Simulation summary

ScAuTe2 (space group R-3m); SevenNet-0 (machine-learned potential); cell volume per atom 33.3 Å3/atom
InP (space group P63/mmc), under an applied pressure of 2 GPa; HSE06; cell volume per atom 20.4 Å3/atom; vs observed: InP (F-43m) at ambient pressure: volume = 25.27 Å³/atom (diffraction)
RbHgAlF6 (space group P312); r2SCAN+rVV10; cell volume per atom 17.1 Å3/atom
Sc2N (space group P-3m1); SevenNet-l3i5 (machine-learned potential); cell volume per atom 16.4 Å3/atom